First-principles data

compound & space group & system & theory & computed E_g [eV] & observed \\
\hline
Pb7LaGdTh7Cl48 & P1, #1 & - & HSE06 & 4.74 & - \\
CdIn3Ge3SbO14 & R-3m, #166 & - & HSEsol & 2.80 & - \\
SrCo2O4 & Pnma, #62 & - & r²SCAN & 1.14 & - \\
Tl2SrO2 & P6_3mc, #186 & - & HSE06 & 2.46 & - \\
Cu2SiSe3 & Cc, #9 & - & HSE06 & 1.57 & - \\
ordered In0.5Ga0.25Al0.25As & I-4, #82 & - & r²SCAN & 0.88 & - \\
LiSrAlN2 & P2_1/c, #14 & - & HSE06 & 3.46 & - \\
Cd3BeS4 & I-42m & - & HSE06 & 2.71 & - \\
Li2Sr3B26 & Pbam, #55 & - & HSE06 & 0.88 & - \\
MgGaS2Cl & P-3m1, #164 & no spin & r²SCAN+rVV10 & 2.03 & - \\
CsW6O16F5 & P1, #1 & - & HSE06+D3 & 4.07 & - \\
RbCa2Th2Ti4VO16 & C2/c, #15 & - & HSE06 & 1.45 & - \\
TaVO5 & C2/c, #15 & - & r²SCAN+U+rVV10 & 2.71 & - \\
GeSi & P3112 & - & HSE06 & 1.92 & Si0.5Ge0.5 (alloy, amorphous): optical gap = 1.45 eV (film, hydrogenated a-Si,Ge:H, about 50 at.% Ge, glow discharge, Tauc plot) \\
Ti3InB & Pm-3m, #221 & - & r²SCAN & 0.00 & - \\
Cs2Ge2SiO7 & Cc, #9 & - & HSE06 & 4.81 & - \\
Mg3Se2S & Immm, #71 & - & DD-r²SCANH with spin-orbit coupling & 3.61 & - \\
As15Te2S16Br15 & P1 & no spin & HSE06+D3 & 1.16 & - \\
NaHg2AlO4 & P4_2/mcm, #132 & - & HSE06 & 3.42 & - \\
Ti3Nb2WO14 & P2_1/m, #11 & - & r²SCAN+rVV10 & 1.61 & - \\
SnP2S6 & R3, #146 & - & HSE06+D3 & 2.30 & band gap = 2.3 eV (layered rhombohedral R3, single crystal, UV-Vis-NIR transmission) \\
Sr2ZrO4 & Pbca, #61 & - & r²SCAN0 & 6.42 & - \\
Ca4Bi6O13 & Amm2, #38 & - & HSE06 & 2.90 & band gap = 2.82 eV (powder, diffuse reflectance) \\
ordered GeSe0.75S0.25 & R-3m, #166 & - & r²SCAN+rVV10 & 0.20 & GeSe0.75S0.25 (alloy, Pnma): band gap = 1.27 eV (nanostructure, diffuse reflectance) \\